Within DFT (PBEsol), GaAlZn3CdAu2S8 (space group P1, triclinic) is found to have a lowest optical phonon frequency at Γ (imaginary shown as negative) of 18.78 1/cm.
Within DFT-LDA, SnGeSi4 (space group Cm, monoclinic) is found to have a volume of 21.8 Å³/atom.
Zn3Cd4S5Te2 (space group R3m, rhombohedral) (at 3 gigapascals) was studied in r2SCAN meta-GGA, where its volumetric change equals -4.728 %.
ZnMnHg2S2Se2 (space group P1, triclinic) was studied in DFT (PBEsol), where its B_0 equals 57 GPa.
Within GFN1-xTB (tight binding), Ge3Si6C (space group Cm) (-1.5% uniaxial strain along [001]) is found to have a volume of 20.3 Å³/atom.
TaNb3Co4Ge4 (space group P-43m) was studied in OFR2 (remark: doubtful), where its hole effective mass (harmonic mean over directions) equals 1.250 mₑ.
Within HSE06 hybrid DFT, delta′-niobium nitride (space group P6_3/mmc, hexagonal) (+1.6% uniaxial deformation along [0001], cell otherwise fixed) is found to have a D(E) averaged from about 0.2 eV below to about 0.2 eV above E_F of 0.126 states/eV per atom, an E_strain of 5.691 meV per atom and a σ_uniaxial (tensile > 0) of 10.97 GPa.
Within r2SCAN meta-GGA, Co2RuW (space group P4/mmm, tetragonal) is found to have a volume of 12.3 Å³/atom.
FeMn2Si (space group F-43m, cubic) (lattice parameters set to Mn2FeGe values) was studied in DFT (PBEsol) (remark: doubtful), where its D(E) averaged from about 0.2 eV below to about 0.2 eV above E_F equals 0.415 states/eV per atom, its average Fermi velocity equals 1.585 10⁵ m/s, its spin polarisation near the Fermi level equals 69.07 % and its max. atomic spin moment m_s equals 2.384 μB.
SnO2 (space group C2/m) was studied in r2SCAN meta-GGA (remark: without LO-TO splitting), where its maximum zone-center phonon frequency (no LO-TO splitting) equals 893 1/cm. Experiment gives SnO2 (rutile, P42/mnm) a highest zone-centre phonon of 776 cm⁻¹ (B2g Raman).
Within r2SCAN meta-GGA, WNb2CN2 (space group Amm2, orthorhombic) is found to have a D(E) averaged from about 0.2 eV below to about 0.2 eV above E_F of 0.155 states/eV per atom.
Within PET-MAD-S 1.6 (machine-learned potential), Cd2Be4S3Se3 (space group P3m1) is found to have an enthalpy of formation of -0.90 eV atom⁻¹.
K2NiF4-type Ca2SiO4 (space group I4/mmm) (+1% biaxial strain in the (100) plane) was studied in DFT (PBEsol), where its volume equals 10.7 Å³/atom. As measured, unstrained Ca2SiO4 (P21/c) has a volume of 12.36 Å³/atom (diffraction).
HgPdTl2F6 (space group C2/m, monoclinic) was studied in mBEEF (remark: doubtful), where its hole effective mass (harmonic mean over directions) equals 1.525 mₑ.
Zn4SSe2Te (space group P3m1) was studied in DFT (PBEsol), where its B_0 equals 62 GPa.
Within HISS, TiZrBSe (space group P-6m2, hexagonal) is found to have a calculated band gap of 0.00 eV.